First-principles data

Task: estimate the AM05 result for V2TiMoSi4 in Pmm2.
Answer: volume 13.6 Å³ per atom

Q: What does GGA-PBEsol give for Ag3P11 in Cm (remark: without LO-TO splitting)?
A: The highest zone-center phonon frequency is 480 cm⁻¹.

Task: estimate the GGA-PBEsol result for Hf3Si3N8 in R-3m.
Answer: hole mass (harmonic mean over directions) 0.661 m_e, shear modulus (Hill average) 95.79 GPa, Young's modulus (Hill average) 253.6 GPa, elastic constant C11 365.8 GPa and elastic constant C12 174.9 GPa

Q: What does HSE give for Sb3Al2AsN2P2 in Cm (remark: doubtful: it includes the strain energy of another functional's geometry)?
A: The formation energy is -0.01 eV per atom.

Task: estimate the r²SCAN result for GaAl2N3 in P4/nmm (-2.4% biaxial strain in the (110) plane).
Answer: volume 8.4 Å³ per atom

In experiments on TiO2 (anatase, I41/amd), the band gap is 3.14 eV (powder, single-beam photoacoustic spectroscopy).
Q: What does DD-r²SCANH give for titanium(IV) oxide in C2/m?
A: The calculated band gap is 4.34 eV.

Task: estimate the PET-MAD-S 1.6 (machine-learned potential) result for Cu2GeSTeSe in P21.
Answer: lowest optical phonon at the zone centre (negative if imaginary) 46.43 cm⁻¹

Q: What does HSE give for LaZr2Ni in P4/mmm?
A: The calculated band gap is 0.00 eV.

Task: estimate the GGA-PBEsol result for ZrWGe2Si2 in P4mm.
Answer: volume 15.4 Å³ per atom

Task: estimate the EAM (force field) result for Ti4Al3 in P6/mmm (remark: doubtful: it relaxed to a cell whose proportions differ from the given one's by over 8%).
Answer: volume 16.8 Å³ per atom

Task: estimate the SCAN result for Pd2InAl in Fm-3m.
Answer: calculated band gap 0.00 eV

Task: estimate the r²SCAN result for Cu2PtNi in Pmmm.
Answer: formation energy -0.03 eV per atom

Task: estimate the optB88-vdW result for V3S5Se in Cm (remark: doubtful: it includes the strain energy of another functional's geometry).
Answer: formation energy -1.09 eV per atom

Task: estimate the HSE result for PdNi2Al in P4/mmm (at a pressure of 2.5 GPa).
Answer: density of states within about 0.2 eV of the Fermi level 0.232 states/eV per atom, spin polarisation near the Fermi level 4.85 % and largest spin moment on one atom 0.765 μB

Q: What does HSE give for Pd3Cu in Pmm2?
A: The lowest optical phonon at the zone centre (negative if imaginary) is 79.32 cm⁻¹.

Q: What does MACE-MPA-0+D3(BJ) (machine-learned potential) give for Mg3BeN2O in P4/mmm?
A: The volume is 10.0 Å³ per atom.

Q: What does r²SCAN give for Ga4AlPAs4 in R3m ((0001) plane strained biaxially by -2.25%, remaining dimensions unchanged) (remark: without LO-TO splitting)?
A: The highest zone-center phonon frequency is 453 cm⁻¹.

Task: estimate the WC result for LiScNiPb in F-43m.
Answer: hole mass (harmonic mean over directions) 0.352 m_e

In the lab, YN (Fm-3m) shows a band gap of 1.5 eV.
Q: What does GW (G0W0@PBEsol) give for yttrium(III) nitride in P63/mmc?
A: The calculated band gap is 1.62 eV.

Task: estimate the r²SCAN result for HgInSbSe in R3m (on the lattice of HgInAsSe).
Answer: density of states within about 0.2 eV of the Fermi level 0.029 states/eV per atom

Task: estimate the optPBE-vdW result for Ca2MgNP in P4/mmm.
Answer: formation energy -1.07 eV per atom

Task: estimate the r²SCAN+SOC result for TiAg5 in P-62m.
Answer: density of states within about 0.2 eV of the Fermi level 0.760 states/eV per atom

Task: estimate the GGA-PBEsol result for BaLaZn3In in P3m1 (remark: without LO-TO splitting).
Answer: highest zone-center phonon frequency 169 cm⁻¹

Task: estimate the r²SCAN+D3(BJ) result for GaSeH in P1.
Answer: volume 21.1 Å³ per atom

Task: estimate the GGA-PBEsol result for Ti4SbN2S in P-6m2 (cell parameters taken from Ti4AsN2S).
Answer: density of states within about 0.2 eV of the Fermi level 0.422 states/eV per atom

Q: What does AM05 give for Rb2NaAgTiSe4 in C222?
A: The formation energy is -1.13 eV per atom.

Task: estimate the r²SCAN result for K3Ag3Sb2 in R-3m.
Answer: density 4.566 g/cm³, mean distance to the nearest neighbour 3.081 Å, lattice constant a 6.153 Å, lattice constant c 22.78 Å and mean distance from the K site to its first shell of neighbours 3.848 Å

Task: estimate the r²SCAN+rVV10 result for C15 NbCr2 in Fd-3m (+1.5% biaxial strain in the (001) plane).
Answer: density of states within about 0.2 eV of the Fermi level 0.961 states/eV per atom, energy relative to the unstrained cell 4.074 meV/atom and mean in-plane stress, positive in tension 3.099 GPa

Task: estimate the PET-OMAD-S (machine-learned potential) result for ordered Na0.75Li0.25Br in Pm-3m (remark: doubtful: the cell and its end members may not have kept one structure).
Answer: energy of mixing from NaBr and LiBr in the Fm-3m structure 21.51 meV/atom

Q: What does HSE give for TaPt in P4/nmm (+1.5% biaxial strain parallel to (100))?
A: The density of states within about 0.2 eV of the Fermi level is 0.319 states/eV per atom, the mean Fermi velocity is 7.538 10⁵ m/s, the energy relative to the unstrained cell is 5.098 meV/atom and the mean in-plane stress, positive in tension is 3.302 GPa.

In experiments on Ni3Se2 (R32), the formation enthalpy is -179.5 kJ/mol, or -0.3721 eV/atom (298.15 K, direct reaction calorimetry).
Q: What does LAK give for heazlewoodite-type nickel subselenide (remark: doubtful: it includes the strain energy of another functional's geometry)?
A: The formation energy is -0.22 eV per atom.

Q: What does PET-OMAD-S+D3(BJ) (machine-learned potential) give for HgAl4As4Se in R3m?
A: The formation energy is -0.32 eV per atom.